LAK run on TiSi3NbC5 (P3m1) finished: density of states within about 0.2 eV of the Fermi level = 0.282 states/eV per atom
DFT (r2SCAN) run on hexagonal ZrO (P-62m), +0.5% isotropic strain within the (0001) plane finished: density of states within about 0.2 eV of the Fermi level = 0.033 states/eV per atom, energy relative to the unstrained cell = 0.668 meV/atom, mean in-plane stress, positive in tension = 1.881 GPa
MVS run on TaCo2Al (Fm-3m) finished: density of states within about 0.2 eV of the Fermi level = 0.207 states/eV per atom, mean Fermi velocity = 4.496 10⁵ m/s, spin polarisation near the Fermi level = 99.02 %, largest spin moment on one atom = 1.181 μB; vs lab value: ordered moment 0.75 μB (for Co)
PBEsol+SOC run on TiCu6Al (Pmm2) finished: density of states within about 0.2 eV of the Fermi level = 0.470 states/eV per atom
DFT (PBEsol) run on WC-type MoC finished: density of states within about 0.2 eV of the Fermi level = 0.213 states/eV per atom, mean Fermi velocity = 5.672 10⁵ m/s
DFT (r2SCAN) run on Cu3Au-type Cu3Pd, uniaxial strain ∥ [110]: +1.5%, transverse dimensions constant (remark: doubtful: the k-mesh, or the interpolation on it, may be too coarse) finished: density of states within about 0.2 eV of the Fermi level = 0.360 states/eV per atom, mean Fermi velocity = 7.276 10⁵ m/s
DFT (PBEsol) run on AlNb5C2 (P-6m2) finished: density of states within about 0.2 eV of the Fermi level = 0.592 states/eV per atom
DFT (PBEsol) run on Ta2Os (P-3m1) finished: density of states within about 0.2 eV of the Fermi level = 0.618 states/eV per atom, mean Fermi velocity = 5.443 10⁵ m/s